With B3LYP, we obtain for Sb2Sn2O7 (space group Fd-3m) a calculated minimum direct energy gap of 3.914 eV.
With MACE-MPA-0+D3(BJ) (machine-learned potential), we obtain for Y3In4AlN8 (yttrium indium aluminum nitride) (space group C222) (+4.5% uniaxial strain parallel to [100]) a V/N of 13.2 A^3/atom.
With WC, we obtain for β-NaFeO2-type lithium indium selenide a V/N of 26.3 A^3/atom.
Calculations on ordered Si0.5Ge0.25Sn0.25 (space group P-4m2) (ε_biax = +1% in the (001) plane) with DFT (LDA) yield a V/N of 23.8 A^3/atom.
With DFT (LDA), we obtain for Sc8AlInN10 (space group P2/m) (+1.5% biaxial strain in the (001) plane) a d_max from In to its first coordination shell of 2.270 Å and a (001) out-of-plane strain of -0.737 %.
With HSE06@PBE, we obtain for TaNbO5 (tantalum niobium oxide) (space group P2/m) a calculated band gap of 3.55 eV.
With DFT (r2SCAN), we obtain for hafnium ditelluride (HfTe2) (space group P-3m1) a mean density of states in a window of roughly ±0.2 eV centred on E_F of 0.225 states/eV per atom and an average band velocity magnitude at E_F of 4.693 10⁵ m/s.
With DFT (r2SCAN), we obtain for Al2NP (space group R3m) an enthalpy of formation of -0.80 eV per atom.
Calculations on C15 NaPt2 (space group Fd-3m) (at 2.5 GPa) with optB88-vdW yield a calculated band gap of 0.00 eV.
With DFT (r2SCAN), we obtain for bcc zirconium a V/N of 23.0 A^3/atom. As measured, it has a volume of 23.72 Å³/atom (diffraction).
With DFT (PBE), we obtain for Hf2Ti3C5 (space group R-3m) (-0.5% biaxial strain in the (0001) plane) a (0001) out-of-plane strain of 0.280 %.
Calculations on titanium monosilicide (TiSi) (space group Cmmm) (ε_biax = +2.25% in the (001) plane) with DFT (r2SCAN) yield a lowest zone-center optical phonon frequency (negative if imaginary) of 139.8 cm^-1.